DFT results

| Crystal | Space group | lab value | Method | Volume per atom [Å³/atom] |
|---|---|---|---|---|
| Cu2Au6In | Immm | - | PET-MAD-S 1.6 (machine-learned potential) | 16.9 |
| Ge4SSe2Te | P4mm | - | PET-OMat-S (machine-learned potential) | 24.0 |
| Hf3TiIr2Al16 | I4mm | - | PET-OMat-S (machine-learned potential) | 16.9 |
| Rh2Pd13 | P-1 | - | SevenNet-l3i5 (machine-learned potential) | 15.3 |
| NbRu2Fe | P4/mmm | - | DFT-r2SCAN | 14.6 |
| La8SiGe7 | Cm | - | DFT-r2SCAN | 27.0 |
| Cd2Hg4Se5S | P1 | - | Stillinger-Weber (force field) | 27.5 |
| Fe3PtNi2 | Pmma | - | DFT-PBEsol | 11.7 |
| Cd2Zn6SeSTe6 | Cm | - | DFT-HSE06 | 28.5 |
| Mg10Ag12CdPb | C2/m | - | DFT-r2SCAN | 18.5 |
| Sr3CaZn2 | P4/mmm | - | optB88-vdW | 33.0 |
| AlB2-type ZrB2 | P6/mmm | volume 10.18 Å³/atom (diffraction) | SevenNet-0 (machine-learned potential) | 10.4 |